Formula  Space group  Case  Method  Remark  Result  experiment
MgNiGe  Pnma  (301) surface, no spin  r2SCAN meta-GGA  -  surface energy 1.26 J/m2  -
Ti4Os3Be  Im-3m  (110) face  r2SCAN meta-GGA  -  surface energy 2.88 J/m2  -
α-GaPO4  P3121  -  r2SCAN meta-GGA  -  ε∞ (r2SCAN) 2.60  electronic permittivity 2.57 (optical)
Mg3InN  Pm-3m  (111) face  r2SCAN meta-GGA  -  work function φ 4.13 eV  -
CuGaSeS  I2_12_12_1  -  AFQMC on cohesion (against r²SCAN)  -  AFQMC correction to E_coh 0.05 eV per atom  -
BaSCl  Immm  -  HSE06 hybrid DFT  -  calculated electronic band gap 3.43 eV  -
HfCoSi3  Cmmm  -  r2SCAN meta-GGA  -  V/N 14.6 Å³/atom  -
RaSi7P10  P1  -  r2SCAN meta-GGA  -  magnetization M 0.00 μB per atom  -
BaSnS2  P21/c  -  the RPA on formation and cohesion (on r²SCAN's orbitals)  -  RPA cohesive energy 4.16 eV per atom  -
Li2Nd3In4  Amm2  -  r2SCAN meta-GGA  -  V/N 26.4 Å³/atom  -
SrGa3Cr9O19  P63/mmc  -  r²SCAN+U  -  formation energy per atom -2.41 eV per atom  -
KSn3As3  Pnma  (001) face  r²SCAN+rVV10  -  surface energy 0.34 J/m2  -
AgCdInS3  Cc  (100) face  r²SCAN+rVV10  may be polar  surface energy 0.59 J/m2  -
Mg2Ni2H5  P4/mmm  -  DFT (PBEsol)  -  magnetization M 0.00 μB per atom  -
Sc2(SeO3)2(SeO4)  P2_1/c  -  HSE06 hybrid DFT  -  calculated direct gap Eg^dir 5.73 eV  -
TbCuSi2  Cmcm  (170) surface  r2SCAN meta-GGA  -  surface energy 1.21 J/m2  -
Co3SnB  Pm-3m  (110) face  r2SCAN meta-GGA  -  work function φ 4.24 eV  -
Tl2HgGeTe4  I-42m  -  HSE06 hybrid DFT  -  calculated electronic band gap 0.41 eV  -
Mn3Al5  P4/mmm  -  r2SCAN meta-GGA  -  V/N 14.2 Å³/atom  -
MnCoCuGe2  P3m1  -  r2SCAN meta-GGA  -  magnetization M 0.00 μB per atom  -
Sc11Ru4  Fm-3m  -  r2SCAN meta-GGA  -  calculated electronic band gap 0.00 eV  -
Sr4FePtO8  Cmmm  -  HSE06 hybrid DFT  -  magnetization M 0.00 μB per atom  -
NaV3O7  C2  -  r2SCAN meta-GGA  -  formation energy per atom -2.59 eV per atom  -
CaAgBi  P6_3mc  -  r2SCAN meta-GGA  -  ρ 7.43 g/cm3; energy above the convex hull of competing phases -26 meV per atom; cohesion energy 3.06 eV per atom  -